Simulation summary

| compound | symmetry | experiment | method | remark | volume [Å³ per atom] |
|---|---|---|---|---|---|
| Nb₂Ta₃Te₄ | Cm | - | DFT (PBEsol) | - | 21.1 |
| rhombohedral lanthanum oxide fluoride | - | volume 15.96 Å³/atom (diffraction) | DFT (r2SCAN) | - | 15.9 |
| ordered Mg₀.₅Hg₀.₅S | Pmc2₁ | - | hybrid DFT (HSE06) | - | 24.3 |
| CeIn₂LaPt₈ | P4̄m2 | - | r2SCAN+rVV10 | - | 18.5 |
| Ca2Pt2GaSn3 | Cm | - | PET-MAD-S 1.6 (machine-learned potential) | - | 22.1 |
| Nb₂Sb₂Ti₃Zr | I4mm | - | DFT (r2SCAN) | - | 18.9 |
| Al₂MgS₂Se₂ | C2 | - | hybrid DFT (HSE06) | - | 23.5 |
| ordered GaSe₀.₅S₀.₅ | R3m | - | SevenNet-0+D3(BJ) (machine-learned potential) | - | 23.1 |
| Pt₂SSe₂SnTe₃ | Cm | - | r2SCAN+D3(BJ) | - | 25.0 |
| LaSn₆V₆ | P6/mmm | - | DFT (r2SCAN) | - | 18.9 |
| AuSbTe | C2/c | - | PET-OMAD-S (machine-learned potential) | doubtful: it relaxed to a cell whose proportions differ from the given one's by over 8% | 25.7 |
| Cd₄S₄TeZn | I4̄m2 | - | DFT (PBEsol) | - | 25.2 |
| cadmium tin diphosphide (CdSnP₂) | P4̄m2 | - | SevenNet-0 (machine-learned potential) | - | 26.3 |
| Ca3MgO12 | C2 | - | hybrid DFT (HSE06) | - | 11.5 |
| IO₂SrY | I4mm | - | DFT (PBEsol) | - | 21.9 |
| Ag₃Sn | I4/mmm | Ag3Sn (Pmmn): volume 18.49 Å³/atom (diffraction) | DFT (r2SCAN) | - | 18.9 |